Computed values

Q: What does LAK give for hexagonal In2GaAlS6 (space group P-6m2) (at 1 GPa) (remark: doubtful)?
A: The hole eff. mass (directional harmonic avg.) is 1.148 m0.

Task: estimate the r²SCAN result for orthorhombic Pb2TiSnO6 (space group Pmm2) (+1% uniaxial strain along [100]).
Answer: V/N 13.3 Å³/atom

Q: What does PBE+D3(BJ) give for rhombohedral NaAlO2 (sodium metaaluminate) (space group R3m) (at 4.5 GPa)?
A: The electron effective mass m* is 0.42 m0.

Task: estimate the PET-OMat-S (machine-learned potential) result for rhombohedral TaVCSi (space group R3m).
Answer: stiffness matrix element C11 248.9 GPa, stiffness matrix element C12 128.4 GPa, stiffness matrix element C13 158.4 GPa, stiffness matrix element C33 279.6 GPa and stiffness matrix element C44 -1.49 GPa

Task: estimate the LDA result for tetragonal MgSn2ZnO4 (space group P4/nmm) (at 2 GPa).
Answer: hole eff. mass (directional harmonic avg.) 0.664 m0

Q: What does PBE give for Sn3SiO8 (space group Cmmm)?
A: The min. optical phonon freq. at Γ (imag. as negative) is 123.5 cm-1.

Q: What does PBE+U give for monoclinic Mn7SbO12 (space group Cm)?
A: The magnetic moment is 1.40 μ_B/atom.

Q: What does PBEsol give for orthorhombic KLaHfTiO6 (space group Pmm2)?
A: The distance from O to its farthest first-shell neighbor is 2.126 Å.

Task: estimate the HSE06@PBE result for Ge3Si3N8 (space group Pm) (+1% uniaxial strain along [100]).
Answer: calculated minimum vertical band gap 4.618 eV

Q: What does PBE+D3(BJ) give for tetragonal SnSiTe (space group P4/nmm)?
A: The N(E) within ~0.2 eV of E_F is 0.422 states/eV per atom.

Q: What does PBE give for fcc copper (+0.8% biaxial strain in the (001) plane) (remark: doubtful)?
A: The strain perpendicular to the (001) plane is -1.147 %.

Q: What does PBE give for tetragonal LiBGeO4 (space group I-4)?
A: The ε_s is 6.7.
Experiment gives it a static permittivity of 6.28 (polycrystal, 97% dense, Hakki-Coleman microwave resonator).

Task: estimate the PBEsol result for rhombohedral AlInN2 (space group R3m) (+2% biaxial strain in the (0001) plane, other dimensions held).
Answer: energy relative to the unstrained structure 11.52 meV/atom and average in-plane normal stress (+ tensile, − compressive) 7.004 GPa

Task: estimate the PBE result for trigonal NaTi2O3 (space group P-3m1).
Answer: V/N 10.5 Å³/atom

Q: What does PBEsol give for orthorhombic TiHf2NbO8 (space group Pmmm) (-2.4% biaxial strain in the (100) plane)?
A: The distance from Hf to its farthest first-shell neighbor is 2.071 Å and the strain perpendicular to the (100) plane is 1.921 %.

Task: estimate the PET-OMAD-S (machine-learned potential) result for tetragonal AgAl3 (space group P4/mmm) (-1% biaxial strain in the (001) plane).
Answer: energy relative to the unstrained structure 1.850 meV/atom and average in-plane normal stress (+ tensile, − compressive) -1.870 GPa

Task: estimate the LDA result for InScO3 (space group R3c) (at 10 GPa).
Answer: hole eff. mass (directional harmonic avg.) 1.808 m0

Task: estimate the PBEsol result for a freestanding sheet of PtSe2 (platinum(IV) selenide) (+3% biaxial strain in its plane).
Answer: electron affinity 4.51 eV

Q: What does LDA give for trigonal Mo3ReS5Se3 (space group P3m1) (remark: doubtful: it includes the strain energy of another functional's geometry)?
A: The formation energy per atom is -0.79 eV/atom.

Task: estimate the PBEsol result for tetragonal CsReSe4 (space group I41/amd).
Answer: hole eff. mass (directional harmonic avg.) 0.711 m0

Q: What does PBE give for CrSi (space group P213) (+1% biaxial strain in the (001) plane)?
A: The N(E) within ~0.2 eV of E_F is 1.087 states/eV per atom.

Task: estimate the GW (G0W0 from PBE) result for WO3 (space group Pm-3m) (-2% uniaxial strain along [110]).
Answer: calculated bandgap 0.99 eV
Measurements on unstrained WO3 (monoclinic) find a band gap of 2.6 eV (approximate value).

Task: estimate the PBE result for cubic TiWCo4 (space group F-43m).
Answer: N(E) within ~0.2 eV of E_F 1.594 states/eV per atom, spin polarization P close to the Fermi level -16.14 % and highest spin moment of any atom 0.408 μ_B

Task: estimate the PET-OMat-S (machine-learned potential) result for Y3Al4N7 (space group C2/m).
Answer: V/N 11.6 Å³/atom